DFT results

Within PET-OMat-S (machine-learned potential), MnS (No. 194) (-0.8% uniaxial strain along [11-20]) is found to have a strain-induced change in total energy of 0.208 meV per atom and a uniaxial tensile stress (negative in compression) of -0.574 GPa.
Within PBE, Rb$_{4}$Br$_{3}$Cl (No. 221) is found to have an average volume per atom of 41.9 A^3/atom.
wurtzite InN (P63mc) was studied in revPBE+D3, where its minimum optical phonon frequency ω$_{min}$ at the Γ point (imaginary modes negative) equals 78.58 cm^-1.
NiCo$_{3}$GeSi$_{3}$ (No. 6) was studied in PBEsol, where its density of states N(E) averaged over approximately E$_{F}$ ± 0.2 eV equals 0.445 states/eV per atom.
ZnGe$_{2}$ZrO$_{5}$ (No. 156) was studied in rev-vdW-DF2, where its crystal density equals 4.649 g/cm3, its ⟨d$_{NN}$⟩ equals 2.035 Å, its unit-cell edge length a equals 3.231 Å, its cell length c equals 15.09 Å and its mean Zr-site bond distance (CN = 6) equals 2.107 Å.
Within rev-vdW-DF2, PbTiCSn (No. 156) is found to have a crystal density of 7.489 g/cm3, a ⟨d$_{NN}$⟩ of 2.362 Å, a unit-cell edge length a of 3.428 Å, a cell length c of 25.22 Å and a mean radius of the first coordination shell around the titanium site of 2.016 Å.
Within RPBE, SnPd$_{2}$Ag (No. 216) is found to have a density of states N(E) averaged over approximately E$_{F}$ ± 0.2 eV of 0.428 states/eV per atom and a mean carrier speed at the Fermi energy of 8.594 10⁵ m/s.
Ga$_{2}$InSb$_{3}$ (No. 186) was studied in PBE, where its elastic stiffness constant C$_{44}$ equals 19.60 GPa, its Poisson's ratio from the Hill-averaged bulk and shear moduli equals 0.263, its Vickers hardness predicted by an empirical model equals 3.487 GPa, its aggregate compressional wave velocity V$_{P}$ equals 3.670 km s⁻¹, its isotropic aggregate V$_{S}$ equals 2.082 km s⁻¹ and its Θ$_{D}$ (elastic) equals 216.7 K.
Within PBE, Al3BN4 (P3m1) (at 2 GPa) is found to have a computed min. direct gap of 4.281 eV.
Within PBEsol, In$_{4}$Ag$_{3}$Sb (No. 6) (+1.5% shear strain between [100] and [010]) is found to have a density of states N(E) averaged over approximately E$_{F}$ ± 0.2 eV of 0.367 states/eV per atom, a strain-induced change in total energy of 0.220 meV per atom and a shear component of the stress tensor of 0.212 GPa.
rhombohedral Sb (-2.25% uniaxial strain along [1-100]) was studied in r²SCAN, where its average volume per atom equals 31.3 A^3/atom. Measurements on unstrained Sb (R-3m) find a volume of 30.14 Å³/atom (diffraction).
Within LDA, Al$_{4}$ZnNiMn$_{2}$ (No. 47) is found to have a magnetization M of 0.60 μB per atom.
Re$_{2}$Mo$_{2}$SSe$_{7}$ (No. 156) (at 6 GPa) was studied in r²SCAN+D3(BJ), where its density of states N(E) averaged over approximately E$_{F}$ ± 0.4 eV equals 0.511 states/eV per atom.
cubic SnNb$_{3}$ was studied in r²SCAN, where its unit-cell edge length a equals 5.304 Å, its crystal density equals 8.848 g/cm3 and its ⟨d$_{NN}$⟩ equals 2.730 Å. Experiment gives it a = 5.29 Å and a density of 8.95 g/cm³ (Cr3Si type).
Within HSE06@PBE, a 2D form of Pt$_{3}$SeS$_{5}$ (+2.25% biaxial strain in its plane) is found to have a computed energy band gap of 2.27 eV.
Within LDA (VWN), WTi (No. 65) is found to have a computed energy band gap of 0.00 eV.